Calculated properties

Formula & Space group & System & measured & Theory & Remark & Result \\
\hline
tetragonal TaPt & No. 123 & - & - & HISS & - & elastic Debye temperature 358.1 K \\
tetragonal Mg$_3$La & No. 139 & - & Mg3La (Fm-3m): volume = 26.16 Å³/atom (diffraction) & optPBE-vdW & - & volume 27.4 Å³/atom \\
trigonal CuGaSe$_2$ & No. 156 & - & - & DFT (r2SCAN) & - & density of states within about 0.2 eV of the Fermi level 0.135 states/eV per atom \\
Heusler VNi$_2$Ga & - & - & volume = 12.23 Å³/atom (diffraction) & DFT (r2SCAN) & - & volume 11.9 Å³/atom \\
rhombohedral LaAlO$_3$ & - & - & electronic permittivity = 4.51 (perovskite, single crystal, FTIR reflectivity with factorized TO-LO fit), refractive index = 2 (at 1240 nm, spectroscopic ellipsometry) & DFT (r2SCAN) & - & mean electronic relative permittivity 4.399; long-wavelength refractive index (mean over directions) 2.097; birefringence (extraordinary less ordinary index) -0.012 \\
tetragonal CoPdCu$_2$N & No. 123 & -3% biaxial strain in the (001) plane & - & DFT (r2SCAN) & doubtful & density of states within about 0.2 eV of the Fermi level 0.351 states/eV per atom \\
tetragonal FeTaO$_4$ & No. 119 & -3.6% biaxial strain in the (001) plane & - & PBEsol+U & - & net magnetic moment 0.00 μB/atom \\
cubic K$_2$ZrWO$_6$ & No. 225 & - & - & PET-MAD-S 1.6 (machine-learned potential) & - & longitudinal speed of sound in a polycrystal 7.255 km/s; transverse speed of sound in a polycrystal 4.219 km/s; elastic Debye temperature 591.5 K \\
rhombohedral Pb$_5$C$_2$Ge$_3$ & No. 160 & at 4 GPa & - & optB86b-vdW & - & volume 25.4 Å³/atom \\
InVO$_4$-III & - & -1.6% uniaxial strain along [100] & - & DFT (PBEsol) & - & lowest optical phonon at the zone centre (negative if imaginary) 102.0 cm⁻¹; mean electronic relative permittivity 4.153; long-wavelength refractive index (mean over directions) 2.038 \\
tetragonal NiCu$_2$ & No. 139 & - & - & DFT (r2SCAN) & - & lattice constant a 2.498 Å; lattice constant c 10.61 Å; density 9.318 g/cm³; mean distance to the nearest neighbour 2.484 Å; shortest distance from Cu to its first shell of neighbours 2.484 Å; longest distance from Cu to its first shell of neighbours 2.532 Å \\
tetragonal Bi$_2$O$_2$Se & No. 139 & - & volume = 18.49 Å³/atom (diffraction) & DFT-LDA & - & volume 18.1 Å³/atom \\
monoclinic In$_3$GaN$_2$As$_2$ & No. 8 & - & - & DFT (r2SCAN) & - & formation energy -0.15 eV/atom \\
LaCu3Al2 & P6/mmm & - & - & HSE12s+SOC & doubtful & density of states within about 0.2 eV of the Fermi level 0.482 states/eV per atom \\
tetragonal LiVPd$_2$ & No. 123 & - & - & HISS & - & density of states within about 0.2 eV of the Fermi level 0.608 states/eV per atom; mean Fermi velocity 5.143 10⁵ m/s \\
orthorhombic LaYPtCu & No. 38 & - & - & DFT (PBEsol) & - & Poisson's ratio (Hill average) 0.370; longitudinal speed of sound in a polycrystal 3.545 km/s; transverse speed of sound in a polycrystal 1.609 km/s; elastic Debye temperature 190.8 K \\
orthorhombic ZrVW$_2$N$_2$ & No. 38 & - & - & DFT (PBEsol) & - & density of states within about 0.2 eV of the Fermi level 0.587 states/eV per atom; Drude plasma energy (mean over directions) 3.589 eV; resistivity times mean free path, ρλ (mean over directions) 13.00 10⁻¹⁶ Ω m² \\
CoB & I41/amd & - & CoB (Pnma): resistivity = 76 μΩ cm (298 K) & DFT (PBEsol) & - & phonon-limited resistivity at 300 K 44.0 μΩ cm \\
cubic Ti$_3$TaN & No. 221 & on the lattice of Hf3TaN & - & hybrid DFT (HSE06) & - & density of states within about 0.2 eV of the Fermi level 0.388 states/eV per atom \\
Zr4InGeN2 & P-6m2 & - & - & vdW-DF3-opt2 & - & volume 16.5 Å³/atom \\
cubic MnNi$_2$Ga & No. 225 & - & - & hybrid DFT (HSE06) & doubtful; without LO-TO splitting & highest zone-center phonon frequency 252 cm-1 \\
trigonal ZrCr$_2$SiC$_4$ & No. 156 & on the lattice of TiCr2SiC4 & - & hybrid DFT (HSE06) & - & lowest optical phonon at the zone centre (negative if imaginary) 80.10 cm⁻¹ \\
trigonal Cu$_2$Al$_7$ & No. 162 & - & - & EAM (force field) & - & elastic constant C44 33.46 GPa; Poisson's ratio (Hill average) 0.334; longitudinal speed of sound in a polycrystal 6.235 km/s; transverse speed of sound in a polycrystal 3.110 km/s; elastic Debye temperature 415.4 K \\
InAlSn2 & P4/mmm & - & - & SCAN & doubtful & mean Fermi velocity 11.24 10⁵ m/s \\
orthorhombic BaLaAgS$_3$ & No. 63 & -3% uniaxial strain along [001] & - & r2SCAN+SOC & - & volume 26.0 Å³/atom \\
monoclinic Li$_6$YLuP$_4$ & No. 12 & - & - & hybrid DFT (HSE06) & - & formation energy -1.13 eV/atom \\
scheelite-type YVO$_4$ & - & +2% uniaxial strain along [001] & unstrained YVO4 (I41/amd): band gap = 3.7 eV (host lattice of activated phosphor) & TASK & - & computed band gap 3.55 eV \\
cubic CrAl$_4$ & No. 229 & - & - & HISS & - & lowest optical phonon at the zone centre (negative if imaginary) -36.90 cm⁻¹ \\
cubic GeAs$_2$ & No. 205 & - & - & DFT-LDA & - & volume 19.8 Å³/atom \\
monoclinic LaRh & No. 11 & - & - & DFT (PBEsol) & - & computed band gap 0.00 eV \\
chalcopyrite LiInTe$_2$ & - & - & - & HISS & - & volume 32.8 Å³/atom \\
tetragonal Ba$_2$TiCuN & No. 123 & - & - & DFT (PBEsol) & - & density of states within about 0.2 eV of the Fermi level 0.865 states/eV per atom; shear modulus (Hill average) 24.96 GPa; Young's modulus (Hill average) 63.95 GPa; elastic constant C11 84.90 GPa; elastic constant C12 10.95 GPa; elastic constant C13 19.10 GPa \\